We ran HSEsol+SOC on the (0 1 0) surface plane of Zn$_{2}$Pb$_{3}$S$_{5}$ (C2/m, #12) (8.2 Å thick film) and found that its EA is 3.69 eV.
We ran PET-MAD-S 1.6 (machine-learned potential) on CuCs$_{2}$Fr$_{2}$Br$_{3}$ (Cmmm, #65) and found that its B$_{0}$ is 10 GPa.
When a (11-20)-oriented slab of LiBr (~8 Å thick, outermost Br replaced by Cl) is calculated with PBEsol+D3(BJ), the valence band maximum below the vacuum level is 7.24 eV.
We ran EAM (force field) on the (100) surface of TiMo (Pmmn) (11.1 Å film) and found that its surface energy σ is 1.74 J/m^2.
When a Cu-for-In substitution in TiAl3-type InPd$_{3}$ (1 in every 8 substituted) is calculated with r2SCAN+rVV10 (remark: doubtful), the substitution energy E$_{sub}$ is 2.04 eV.
We ran PBEsol on Al8C2S7O (Cm) and found that its ΔH$_{f}$ is -0.89 eV/atom.
When Sn$_{3}$Al$_{3}$Zn$_{6}$Zr$_{4}$ (Fmmm, #69) is calculated with SevenNet-l3i5 (machine-learned potential), the transverse wave speed c$_{T}$ in a polycrystalline solid is 2.064 km/s and the Debye temperature from elastic constants is 262.5 K.
When Pt$_{2}$ScLaGe$_{2}$ (P-3m1, #164) is calculated with PET-OMAD-S (machine-learned potential) (remark: without LO-TO splitting), the ω$_{max}$(Γ) is 231 1/cm.
When AlZn$_{2}$AgSc$_{4}$ (R-3m, #166) is calculated with PET-MAD-S 1.6 (machine-learned potential), the mean atomic volume is 19.2 Å3/atom.
When AlCaSiN$_{3}$ (P2$_{1}$, #4) is calculated with GW (G0W0@r2SCAN), the calculated largest E$_{g}$ near the Fermi energy is 5.253 eV and the calculated energy gap between occupied and unoccupied states is 5.253 eV. In the lab, AlCaSiN3 (alloy, Cmc21) shows a band gap of 5.0 eV.
We ran r2SCAN on Al$_{10}$Ba$_{7}$ (R-3m, #166) and found that its lattice parameter along the a axis is 6.057 Å and its c is 49.41 Å.
When an As-for-O substitution (site 1 of 2) in ramsdellite-type TiO$_{2}$ (1 in every 16 substituted) is calculated with r2SCAN-L, the total spin moment m$_{s}$ of the cell is 1 μ_B and the maximum atom-resolved spin moment is 0.345 μ_B.
We ran PBEsol on CuAuRb$_{2}$Te$_{2}$ (C2/m, #12) and found that its B$_{0}$ is 14 GPa.
We ran LDA on the (1 1 0) surface plane of Al$_{2}$Zn$_{4}$Sc$_{3}$ (C2/m, #12) (7.7 Å thick film) and found that its workfunction is 3.76 eV.
When Sc$_{2}$Te$_{3}$ (Fddd, #70) is calculated with WC (remark: doubtful: it includes the strain energy of another functional's geometry), the ΔH$_{f}$ is -1.26 eV/atom.
When FeNi3Ga12 (Amm2) is calculated with PBEsol, the mean atomic volume is 15.4 Å3/atom.
We ran r2SCAN+rVV10 on the neutral Mn vacancy in AlMn$_{2}$Si (P4/mmm, #123) (32-atom host supercell) (remark: doubtful) and found that its N(E) within ~0.4 eV of E$_{F}$ is 0.522 states/eV per atom and its spin polarization near E$_{F}$ is -54.51 %.
When Ni$_{5}$Pt$_{4}$ (C2/m, #12) is calculated with EAM (force field), the mean atomic volume is 12.3 Å3/atom.
When Rh$_{3}$Ti$_{2}$ (I4/mmm, #139) is calculated with PET-OMAD-S (machine-learned potential), the elastic stiffness coefficient c$_{44}$ is 65.59 GPa and the polycrystalline Poisson's ratio ν (Hill average) is 0.396.
When InZnCsCl$_{6}$ (P312, #149) is calculated with PBEsol, the mean atomic volume is 31.1 Å3/atom.
We ran LDA on neutral antisite Zn on the In sublattice in In$_{2}$ZnMg$_{5}$ (C2/m, #12) (pure-element reservoirs, 32-atom supercell) (remark: doubtful: it includes the strain energy of another functional's geometry) and found that its defect formation energy is 0.43 eV.
When a Se-for-P substitution (site 3 of 4) in AlIn$_{5}$P$_{4}$As$_{2}$ (Pm, #6) (1 in every 16 substituted) is calculated with r2SCAN+D3(BJ)+SOC (remark: doubtful: it includes the strain energy of another functional's geometry), the substitution energy E$_{sub}$ is 0.26 eV.
We ran r2SCAN+rVV10 on Pd substituting for Pt in ZrPtIn5 (P4/mmm) (1 in 4) and found that its substitution energy E$_{sub}$ is 0.14 eV.
When the neutral B vacancy (site 1 of 2) in Cd$_{3}$B$_{2}$O$_{6}$ (P-1, #2) (pure-element reservoirs, 44-atom supercell) is calculated with r2SCAN+D3(BJ) (remark: doubtful: it includes the strain energy of another functional's geometry), the defect formation energy is 9.28 eV.